{"formula": "tetragonal Re2B (rhenium boride)", "sg": "I4/mcm", "case": "(101) slab, d_slab = 3.5 Å", "xc": "LDA", "work function [eV]": 4.8}
{"formula": "zinc-blende SiC", "experimental value": "smallest direct gap 6.0 eV (cubic, 300 K)", "xc": "optB88-vdW", "theoretical smallest direct gap [eV]": 4.750}
{"formula": "chalcopyrite MgSiAs2", "case": "(110) slab, d_slab = 6.3 Å", "experimental value": "bulk MgSiAs2 (I-42d): optical gap 1.83 eV (at an unstated temperature)", "xc": "HSEsol", "theoretical band gap [eV]": 1.0}
{"formula": "orthorhombic CoTe2 (cobalt telluride)", "sg": "Pnnm", "case": "(010) slab, d_slab = 9.3 Å", "xc": "PBEsol", "surface energy [J/m²]": 0.5}
{"formula": "GaAlO3", "sg": "Cm", "xc": "SevenNet-0+D3(BJ) (machine-learned potential)", "formation energy [eV per atom]": -2.5}
{"formula": "Sn3GeO8", "sg": "Immm", "case": "neutral O vacancy (site 3 of 3), 24-atom cell, from the pure elements", "xc": "LDA", "formation energy [eV]": 4.3}
{"formula": "hexagonal SrIn2As2 (strontium indium arsenide)", "sg": "P63/mmc", "case": "lead at the arsenic position (Pb(As)), 1/12 substitution", "xc": "PBEsol+D3", "remark": "doubtful: it includes the strain energy of another functional's geometry", "substitution energy [eV]": 1.7}
{"formula": "orthorhombic PdNiGe2 (palladium nickel germanide)", "sg": "Pmm2", "xc": "PET-OMat-S (machine-learned potential)", "remark": "without LO-TO splitting", "highest zone-center phonon [cm⁻¹]": 242}